Computed values

1. HfTi$_{2}$Os$_{3}$Al$_{6}$ (Imm2, No. 44): r²SCAN cell volume per atom 14.8 A^3/atom
2. Cu$_{2}$HgSnSe$_{2}$Te$_{2}$ (Fmm2, No. 42): GGA-PBEsol average DOS within approximately ±0.2 eV of the Fermi level 0.107 states/eV per atom, isotropic shear modulus μ (Hill approximation) 19.64 GPa, VRH Young's modulus 52.78 GPa, Poisson's ratio (Hill) 0.344, longitudinal wave velocity of the polycrystalline aggregate 3.517 km/s, polycrystalline shear wave velocity 1.716 km/s
3. Mg$_{2}$LaYPd$_{2}$Si$_{4}$ (C222, No. 21): WC cell volume per atom 18.4 A^3/atom
4. Zr$_{2}$CSb (P6$_{3}$/mmc, No. 194): BLYP E$_{f}$ -0.80 eV/atom
5. LiMgSc$_{2}$Pt$_{2}$ (P$\bar{1}$, No. 2): LDA average DOS within approximately ±0.4 eV of the Fermi level 0.619 states/eV per atom
6. LiAlSiSe4 (I-4): r²SCAN E$_{f}$ -0.93 eV/atom
7. vacancy-ordered double perovskite Rb$_{2}$TiCl$_{6}$: BLYP cell volume per atom 31.8 A^3/atom; vs experiment: volume = 27.13 Å³/atom (diffraction)
8. InB$_{4}$P$_{4}$Sb (I$\bar{4}$, No. 82): PET-OMat-S (machine-learned potential) bulk modulus B$_{0}$ 116 GPa